Computed values

[DFT-LDA] Bi2Te2S [R3m], 2D sheet, 1 layer: calculated energy band gap = 1.03 eV; vs observed: bulk Bi2Te2S (R-3m): band gap 0.22 eV (polycrystal, from the Seebeck coefficient against temperature)
[HSE06@PBE] KNaF2 (11-20) [R-3m], 3.5 Å film: calculated energy band gap = 6.95 eV
[HSE03] ilmenite-type sodium niobate (10-11) [R-3], 17.9 Å film: calculated energy band gap = 5.09 eV; vs observed: bulk NaNbO3 (Pbcm): band gap 3.26 eV
[HSE06 hybrid DFT] A-type gadolinia (0001), 17.5 Å film: calculated energy band gap = 5.26 eV; vs observed: bulk Gd2O3 (Ia-3): band gap 5.3 eV (approximate)
[PBE0@PBE] HfSSe [P3m1], 2D sheet, 2 layers (remark: doubtful: the k-mesh, or the interpolation on it, may be too coarse): calculated energy band gap = 2.11 eV
[HSE06@PBE] monoclinic HfO2 [P21/c], (010) surface, 10.3 Å film: calculated energy band gap = 3.28 eV; vs observed: bulk HfO2 (monoclinic, P21/c): band gap 6.0 eV (approximate)
[HSE06 hybrid DFT] TaNbN2 [Imm2], (010) surface, 5.7 Å film (remark: doubtful: the step to a band edge, which was taken from another method's bands, may not hold here): calculated energy band gap = 0.00 eV
[r²SCAN0] MgCdCr4Se8 [F-43m]: calculated energy band gap = 2.19 eV
[MS2] CaZn3Cu2 [Cmmm]: calculated energy band gap = 0.00 eV
[HSE06@PBE] r-BN [R3m]: calculated energy band gap = 5.38 eV; vs observed: optical gap 5.95 eV (3-layer polytype, 8 K, micro-photoluminescence)
[DFT (PBEsol)] Na3Pb2 [C2/m]: calculated energy band gap = 0.00 eV
[HSE06@PBE] Li3AgMg2C4O12 [P1]: calculated energy band gap = 5.02 eV
[PBE+D3(BJ)] alpha-quartz germania [P3221]: calculated energy band gap = 3.20 eV; vs observed: band gap 6.6 eV (hexagonal, quartz type)
[mBJ] Ge9Si [Cm]: calculated energy band gap = 0.95 eV
[DFT (PBE)] Mg2CdZn2S5 [R3m]: calculated energy band gap = 1.84 eV
[DFT (PBEsol)] GeSiO4 (010) [Pc], 14.1 Å film: calculated energy band gap = 2.92 eV
[r2SCAN meta-GGA] Pt3Ga [R-3m]: calculated energy band gap = 0.00 eV
[DFT (PBE)] hcp silver (0001) [P63/mmc], 7.2 Å film: calculated energy band gap = 0.00 eV; vs observed: bulk Ag (Fm-3m): band gap 0 eV (a metal, no gap)
[PBE0] Bi4Sb4SeSTe10 [P1]: calculated energy band gap = 1.03 eV
[DFT (PBE)] tetragonal strontium hafnate: calculated energy band gap = 4.19 eV; vs observed: SrHfO3 (cubic perovskite, Pm-3m): band gap 6.1 eV
[DFT-LDA] C54-titanium disilicide (001), 10.7 Å film: calculated energy band gap = 0.00 eV; vs observed: bulk TiSi2 (Fddd): band gap 0 eV (a metal, no gap)
[HSE06@PBE] Ge2CO2 [I-4m2], 2D sheet, 2 layers: calculated energy band gap = 2.90 eV
[DFT-LDA] GeCr2SiSe6 [R3], sheet, 1 layer: calculated energy band gap = 0.78 eV
[vdW-DF-cx] TaNb3C4 [R-3m]: calculated energy band gap = 0.00 eV